DFT results

At the hybrid DFT (HSE06) level, BaCa2GaO4F (space group I4/mcm) ((001) in-plane biaxial strain of -1%) shows a calculated bandgap energy of 6.02 eV. According to HSE06+D3(BJ), Na2La2BiCl5 (space group I4/mmm) has a calculated bandgap energy of 0.46 eV. At the SCAN level, Ti3CrB4 (space group R-3m) shows a calculated bandgap energy of 0.00 eV. Experimentally, unstrained TeO2 (α, P41212) has an optical gap of 3.75 eV. At the DD-r2SCANH level, tellurium(IV) oxide (space group C2/c) (sheared by +3% between the [100] and [010] axes) shows a calculated bandgap energy of 4.71 eV. At the hybrid DFT (HSE06) level, BiInO3 (space group Pna21) (-0.8% uniaxial strain along [010]) shows a calculated bandgap energy of 4.17 eV. At the GW (G0W0@PBE) level, MgZn3STe3 (space group Amm2) (uniaxial strain ∥ [100]: +1%) shows a calculated bandgap energy of 1.37 eV. At the DFT (r2SCAN) level, Nb6Mg3Ag (space group Amm2) shows a calculated bandgap energy of 0.00 eV. Measurements on C18H10Cl2O2S2 (P-1) at ambient pressure find an optical gap of 2.08 eV (295 K, optical spectroscopy). According to SG4, C18H10Cl2O2S2 (space group P-1) (at a pressure of 4 GPa) has a calculated bandgap energy of 1.11 eV.